Calculated properties

SnGe₉ (I4̄m2); HSE06; calculated E_g 0.43 eV [experiment: Ge0.9Sn0.1 (alloy, Fd-3m): smallest direct gap 0.53 eV (film, 59 nm, 82 K, photovoltage spectroscopy)]
Nd2Cu2O5 (Pbam); r2SCAN (remark: 4f moments left out); net magnetic moment μ 0.00 Bohr magnetons per atom
Ag₃PSe₄ (Pmn2₁); r2SCAN; bulk modulus K 42 GPa
Hf3N4 (Fd-3m), (311) surface; r2SCAN; r2SCAN E_ads(CH₄, molecular) -0.49 eV
MgSiP₂ (P4₁2₁2); r2SCAN; calculated E_g 1.68 eV [experiment: MgSiP2 (chalcopyrite, I-42d): band gap 2.03 eV]
Cr3Si-type Mo₃Os (100), slab: large; RPBE; N adsorption energy (RPBE) -1.70 eV; O adsorption energy (RPBE) -1.34 eV; nitrogen adsorption energy minus oxygen adsorption energy calculated with the RPBE functional -0.36 eV
Lu2TiTa2Si4 (Pnma); r2SCAN; shear modulus 102 GPa; tensile modulus 250 GPa
CoPtH (P4/mmm), (101) surface; r2SCAN; WF 4.86 eV
Li2MnP4O12 (Pnma); r2SCAN+U; calculated E_g 4.65 eV
YThSi₂ (131) (Cmcm); r2SCAN; surface energy σ 1.33 J m-2
NaSrCaSiO4F (Fmmm); r2SCAN; crystallographic density D_x 3.95 g/cm3; energy relative to competing phases 0 meV/atom; cohesive energy 5.65 eV per atom
GdIn17As6Se36 (P1); r2SCAN+rVV10; bulk modulus K 26 GPa
Hf₅Cd₂B₈ (P3̄m1); r2SCAN; net magnetic moment μ 0.00 Bohr magnetons per atom
TlSe-type TlInS₂; r2SCAN+rVV10; calculated E_g 1.14 eV [experiment: TlInS2 (C2/c): band gap 2.2 eV (indirect)]
Tl₃BiSe₃ (R3m); r2SCAN; crystallographic density D_x 7.84 g/cm3; energy relative to competing phases 51 meV/atom; cohesive energy 2.73 eV per atom
Tm(HCO2)3 (R3m), (11-20) surface; band alignment in G0W0 (on r2SCAN's bands) (remark: 4f levels left out); E_vac − E_VBM (G0W0, lowest-energy surface) 8.38 eV; EA (G0W0, most stable surface) 0.90 eV
Al₄SiC₄ (Pmmn); r2SCAN; volume per atom 11.1 Å³ per atom [experiment: Al4SiC4 (P63mc): volume 11.20 Å³/atom (298 K, diffraction)]
LBO (LiB₃O₅); HSE06; calculated E_g 8.35 eV [experiment: band gap 7.75 eV (298 K, direct)]
Mg₅Ta₄O₁₅ (P1); r2SCAN; shear modulus 100 GPa; tensile modulus 251 GPa
MgB4 (Pnma); r2SCAN; bulk modulus K 165 GPa
MnGaN2 (P-4m2); r2SCAN; bulk modulus K 178 GPa
CuZnVO4 (Imma); r2SCAN+U; volume per atom 10.5 Å³ per atom
Li4ZnGe2Te3S4 (C2); an optimally tuned hybrid (PBE-based, with a spin-orbit correction); offset of the lowest direct gap above the band gap, calculated with the optimally tuned hybrid 0.16 eV
Ho3Rh2Si3 (Cmcm); r2SCAN (remark: 4f moments left out); net magnetic moment μ 0.00 Bohr magnetons per atom